Compound & Symmetry & Case & Theory & Result & expt. \\
\hline
NaCl-type AgI & - & - & r2SCAN meta-GGA & volume 29 Å³/atom & AgI (P6mm): volume 34.45 Å³/atom (diffraction) \\
rhombohedral GeCSi$_{6}$ & R3 & under biaxial strain of -3% in the (0001) plane & PET-OMat-S (machine-learned potential) & energy relative to the unstrained cell 14.70 meV/atom; mean in-plane stress, positive in tension -4.064 GPa & - \\